First-principles data

ilmenite AgSbO3 in R-3 / HSE06+D3 / cell volume per atom 13 Å^3/atom; vs experiment: AgSbO3 (Fd-3m): volume 13.44 Å³/atom (298 K, diffraction)
TlYS2 in R-3m / r2SCAN+rVV10 / total magnetic moment per atom 0.0 μB per atom
GaGd$_{3}$O$_{6}$ in #36, temperature: 300, mass of: Ga, mass: 27.0 / Boltzmann equation in r2SCAN, with Ga's mass set to 27 (remark: without scattering by spins) / phonon thermal conductivity along the b axis at T = 300 K from r²SCAN Boltzmann transport calculations with the mass of one atomic species modified 4.15 W/(m·K) / c-axis lattice thermal conductivity at 300 K from the Boltzmann transport equation in r2SCAN with the atomic mass of one element altered 6.23 W/(m·K)
Ca2Rh3Ga in R-3m / r2SCAN meta-GGA / bulk modulus K 119 GPa
Al$_{4}$O$_{8}$Si in #12 / r2SCAN+rVV10 / cell volume per atom 9 Å^3/atom
CLa$_{5}$O$_{4}$ in #71 / r2SCAN, with independent particles / k$_{film}$(193 nm) 0.87 / optical constant n of the film at a wavelength of 193 nm 2.27 / thickness for OD 3 at 193 nm 120 nm
Cu$_{2}$HgSSe$_{3}$Si in #8, (001) facet / r2SCAN+rVV10 / E$_{surf}$ 0.5 J m-2
GeLiPt in #194 / r2SCAN meta-GGA / intermediate principal plasma energy normalized to the largest 1 / α$_{sol}$ (flat surface) 26 % / visible light transmittance of a film 10 nm thick 36 % / localized surface plasmon resonance quality factor −ε$_{1}$/ε$_{2}$ at 633 nm 1.50 / spectral reflectance at 633 nm 80 % / ΔR between polarizations at 633 nm 1 points
Ga7AlSb8 in F-43m / r2SCAN meta-GGA / phononic thermal conductivity κ$_{ph}$ parallel to the crystallographic a axis at 300 K from the BTE at the r2SCAN level 35.86 W/(m·K) / component of the lattice thermal conductivity tensor along b at 300 K (DFT-r2SCAN, BTE) 35.86 W/(m·K) / lattice thermal conductivity κ$_{L}$ in the c direction at 300 K from the phonon BTE with the r2SCAN functional 35.86 W/(m·K) / phonon MFP at 50% of cumulative κ$_{L}$ at 300 K from the Boltzmann transport equation with r2SCAN 1048.3 nm / mean κ$_{lat}$ at 300 K with no phonon–isotope scattering (r2SCAN phonon BTE) 36.79 W/(m·K) / 4-phonon to total scattering rate ratio for heat-carrying modes (phonon BTE, r2SCAN, 300 K) 17.0 %
C14 TiZn$_{2}$ in #194, (10$\bar{1}$2) facet / r2SCAN meta-GGA / E$_{surf}$ 1.8 J m-2
BaGa$_{2}$Rh$_{3}$ in #191 / r2SCAN meta-GGA / cell volume per atom 18 Å^3/atom
Mg$_{3}$S$_{2}$Se in #164, wavelength: 213, thickness: 1200, diameter: 40, bias: 3, gap: HSE06, bands: semilocal / a photodiode's simulation (drift-diffusion, with HSE06's gap and AMSET on r2SCAN's bands) / photodiode cut-off frequency 9.83 GHz / quantum efficiency at a wavelength of 213 nm 100 % / bandwidth-efficiency product 9.83 GHz / J$_{sat}$ 1144.3 A/cm²
Rh2In3 in P-3m1 / r2SCAN meta-GGA / current spin polarization (I$_{maj}$ − I$_{min}$)/(I$_{maj}$ + I$_{min}$) 0.00 % / ω$_{p}$,min over all directions 5.12 eV / free-carrier plasma frequency along the direction where it is highest 5.82 eV / resistivity–mean free path product 10.1 10⁻¹⁶ Ω m² / resistivity × electron MFP, best axis 9.2 10⁻¹⁶ Ω m² / resistivity times electron mean free path along the axis where the product is largest 12.6 10⁻¹⁶ Ω m²
S$_{2}$ScY in #166 / DFT (PBEsol) / shear modulus 52 GPa / tensile modulus 135 GPa
MnFe2Co3 in P4/mmm / Meep, on r2SCAN / 365 nm extinction ratio as a wire-grid polarizer 37.0 dB / TM transmittance of the wire-grid polarizer at 365 nm 67 %
Cd$_{2}$SeTe$_{3}$Zn$_{2}$ in #5 / r2SCAN+rVV10 / total magnetic moment per atom 0.0 μB per atom
kesterite Ag$_{2}$FeS$_{4}$Sn / HSE06 hybrid DFT / calculated band gap 1.7 eV
BiO$_{6}$VZn$_{2}$ in #2 / AMSET without the carriers' screening of phonons (r2SCAN's bands fitted to HSE06's, with spin-orbit coupling) / relative contribution of polar optical phonons to electron scattering in the pure crystal at 900 K 99 % / n-type power factor anisotropy at 900 K (AMSET, best-axis peak over worst-axis value at the same doping) 4.4 / maximum n-type power factor along the best axis at 900 K (AMSET) 2.6 μW/(cm K²) / electrical conductivity σ calculated with AMSET for 10¹⁹ cm⁻³ electron doping at 900 K 0.00 S/cm / μ$_{n}$ from AMSET at 900 K and 10¹⁹ electrons/cm³ 0.0 cm² V⁻¹ s⁻¹
SrHgSn in P63mc / r2SCAN meta-GGA / enthalpy of formation -0.6 eV per atom
Bi$_{3}$InO$_{16}$Ta$_{4}$ in #3 / G0W0@r2SCAN (with r2SCAN's spin-orbit coupling added) / calculated spin-orbit-corrected G0W0 minimum direct gap 4.44 eV / calculated minimum direct gap minus fundamental gap from G0W0 with spin-orbit coupling 0.13 eV
Ba$_{3}$Ir$_{2}$LiO$_{9}$ in #194 / r2SCAN meta-GGA (remark: the magnetic order is undecided) / total magnetic moment per atom 0.0 μB per atom
Al$_{3}$O$_{7}$P in #160 / HSE06 hybrid DFT / a-axis lattice thermal conductivity at 300 K (BTE, HSE06) 14.08 W/(m·K) / BTE-calculated LTC along the b axis at 300 K using HSE06 14.08 W/(m·K) / κ$_{L}$,c (300 K, BTE, HSE06) 13.96 W/(m·K) / phonon mean free path at 50% cumulative lattice thermal conductivity at 300 K (BTE, HSE06) 50.3 nm / HSE06-BTE average κ$_{lat}$ at 300 K with no isotope scattering 14.05 W/(m·K) / HSE06-BTE ratio of four-phonon to total scattering for heat-conducting modes at T = 300 K 13.4 %
BaPb$_{3}$Te$_{4}$ in #166 / r2SCAN+rVV10 / enthalpy of formation -0.9 eV per atom
C$_{2}$FeY$_{2}$ in #12, NM calculation / r2SCAN meta-GGA / enthalpy of formation -0.3 eV per atom